Calculated properties

Within PBEsol, NaVO2 (C2/m) (+1% biaxial strain in the (001) plane, other dimensions held) is found to have a net magnetization of 0.00 μB per atom.
Within GFN1-xTB (tight binding), MoSSe (P63mc) (+2.25% biaxial strain in the (0001) plane) (remark: doubtful: it relaxed to a cell whose proportions differ from the given one's by over 8%) is found to have an E_strain of 9.806 meV/atom and an average in-plane normal stress (+ tensile, − compressive) of 3.542 GPa.
Within optB86b-vdW+U, 2H delafossite copper gallium oxide is found to have an atomic volume of 11.1 Å3/atom. In the lab, CuGaO2 (R-3m) shows a volume of 11.32 Å³/atom (diffraction).
MnP-type iron monophosphide (Pnma) (-0.5% biaxial strain in the (001) plane) was studied in PBE, where its atomic volume equals 11.3 Å3/atom. Experimentally, unstrained FeP (Pnma) has a volume of 11.80 Å³/atom (diffraction).